Simulation summary

monoclinic TiPd2NiSi4 (space group Pm, No. 6) was studied in LDA, where its DOS near EF (about ±0.4 eV) equals 0.447 states/eV per atom.
monoclinic Co4PtSi10 (space group C2/m, No. 12) was studied in r2SCAN, where its E_form equals -0.43 eV/atom.
Within PBE, monoclinic Ti2InCN2 (space group Cm, No. 8) (+1% uniaxial strain along [100]) is found to have an a-axis length of 13.92 Å, a lattice parameter b of 3.122 Å, a lattice constant c of 6.324 Å, a calculated density of 6.229 g/cc, a ⟨dNN⟩ of 2.144 Å and a distance from carbon to the closest atom in its first coordination shell of 2.073 Å.
rhombohedral Bi2RuLaO6 (space group R3, No. 146) was studied in PBEsol, where its mean atomic volume equals 14.8 Å³ per atom.
tetragonal Fe2Pt3Pd3 (space group P4mm, No. 99) (-2.25% biaxial strain in the (001) plane, other dimensions held) was studied in PET-OMat-S (machine-learned potential), where its E(ε) − E(0) equals 15.00 meV atom⁻¹ and its ⟨σ∥⟩ (tension positive) equals -5.767 GPa.
Within PBEsol, monoclinic CoNiGeSi (space group P21, No. 4) is found to have an electronic DOS g(EF) of 0.460 states/eV per atom.
PbSi11 (space group P3m1) was studied in PBEsol, where its calculated density equals 3.357 g/cc, its ⟨dNN⟩ equals 2.369 Å, its a-axis length equals 3.902 Å, its lattice constant c equals 19.36 Å and its average nearest-neighbor distance at the 4-coordinate Pb site equals 2.587 Å.
Within SCAN, trigonal SnSi3Ge4 (space group P3m1, No. 156) is found to have a mean atomic volume of 23.0 Å³ per atom.
FeCo2Si6 (space group P-3m1) was studied in r2SCAN+rVV10, where its calculated energy band gap equals 0.00 eV.
orthorhombic HfZr2GeS8 (space group Pmm2, No. 25) was studied in RPBE, where its hole conductivity effective mass (directional harmonic mean) equals 0.506 m₀.
Within PBEsol, tetragonal Pb2TiRuO6 (space group I4/m, No. 87) (+0.8% uniaxial strain along [001]) is found to have a mean atomic volume of 12.1 Å³ per atom.
rhombohedral CoNiC2O6 (space group R-3, No. 148) (+1.6% biaxial strain in the (10-10) plane) was studied in PBE, where its mean atomic volume equals 9.6 Å³ per atom.
Within PBE, cubic Pb3SiO (space group Pm-3m, No. 221) is found to have a compression modulus of 53 GPa.
cubic boron nitride was studied in GW (G0W0@PBE), where its calculated energy band gap equals 6.07 eV. In experiments on BN (F-43m), the band gap is 6.0 eV (cubic, uncertainty 0.5 eV, X-ray emission spectra).
trigonal WMoS3Se (space group P3m1, No. 156) (-2.25% biaxial strain in the (0001) plane) was studied in HSE06@PBE, where its calculated energy band gap equals 1.26 eV.
SiS2 (space group P63/mmc) was studied in PBE, where its calculated density equals 1.302 g/cc, its ⟨dNN⟩ equals 2.121 Å, its a-axis length equals 6.933 Å, its lattice constant c equals 11.30 Å and its average nearest-neighbor distance at the 2-coordinate S site equals 2.122 Å. In the lab, SiS2 (orthorhombic, Ibam) shows a density of 2.02 g/cm³.
Within PBEsol, GeSi11 (space group Pmm2) (+1% uniaxial strain along [010]) is found to have a conduction-band effective mass of 0.26 m₀.
Within PBEsol+D3, rock-salt aluminum nitride is found to have a calculated energy band gap of 4.55 eV. As measured, AlN (P63mc) has a band gap of 6.02 eV (298 K, direct).
Within MACE-MPA-0 (machine-learned potential), rhombohedral AgIn3O2 (space group R-3m, No. 166) is found to have a mean atomic volume of 22.1 Å³ per atom.
Within SevenNet-l3i5 (machine-learned potential), Cs2Zn3N2Se (space group P6/mmm) is found to have an E_form of -0.15 eV/atom.
Within MACE-MPA-0 (machine-learned potential), zinc-blende indium(III) antimonide is found to have a VRH shear modulus G of 16.91 GPa, a VRH Young's modulus of 44.49 GPa, a C11 of 52.43 GPa, a C12 of 34.07 GPa, a C44 of 25.43 GPa and a Poisson's ratio (Hill) of 0.316. Measurements on it find a shear modulus of 22.1 GPa (isotropic average of measured elastic constants), a Young's modulus of 61.9 GPa (zincblende, isotropic polycrystal average), a C11 of 66.69 GPa (zincblende), a C12 of 36.7 GPa (single crystal, 298 K, adiabatic), a C44 of 30.2 GPa (single crystal, 300 K) and a Poisson's ratio of 0.298 (isotropic average of measured elastic constants).
Within PBE+rVV10L, monoclinic ZrSSe (space group C2/m, No. 12) (+1.5% uniaxial strain along [010]) is found to have a calculated lowest direct band-gap energy E_dir of 0.548 eV.
trigonal Cd3HgTe4 (space group P3m1, No. 156) (+1% biaxial strain in the (0001) plane) was studied in PBEsol (remark: doubtful: the gap is so narrow that the bands may be crossed or inverted), where its calculated lowest direct band-gap energy E_dir equals 0.085 eV. As measured, Cd0.75Hg0.25Te (alloy, F-43m) has an optical gap of 1.15 eV (film, electrodeposited as x = 0.72, annealed at 300 C with Hg loss, optical absorption).
trigonal SnPtS3Se (space group P3m1, No. 156) (-0.8% biaxial strain in the (0001) plane) was studied in PBE+D3(BJ), where its calculated lowest direct band-gap energy E_dir equals 1.349 eV.